Simulation summary

crystal, space group, lab value, functional, result
AuFePd6, "P4/mmm, no. 123", -, DFT (PBE), a 3.955 Å; cell length c 7.853 Å; density 12.05 g/cm3; average nearest-neighbor distance 2.741 Å
BiI (bismuth monoiodide), "Pm-3m, no. 221", "BiI (C2/m): band gap 0.12 eV (at 316 K, by angle-resolved photoemission, on a single crystal)", HSE06 hybrid DFT, theoretical bandgap energy 0.00 eV